Computed values

compound	symmetry	system	measured	method	remark	result
ordered Hf₀.₅Zr₀.₅O₂(010) slab	Pc	10.6 Å thick film	-	PBEsol	-	valence band maximum below the vacuum level 6.96 eV
ordered Ga₀.₅Al₁.₅O₃	R3	neutral vacant aluminum site (Va(Al)) (site 3 of 3), 40-site supercell	Ga0.5Al1.5O3 (alloy, R-3c): band gap 7.88 eV (film, XPS energy-loss onset)	PBEsol	doubtful	theoretical max. energy gap near EF 4.424 eV
PdNiGeSi(010) slab	Pmc2₁	11.8 Å thick film	-	RPBE	-	mean density of states in a window of roughly ±0.2 eV centred on EF 0.412 states/eV per atom
LiLaTiO₄(100) slab	P4/nmm	3.8 Å thick film	-	r2SCAN	-	valence band maximum below the vacuum level 6.11 eV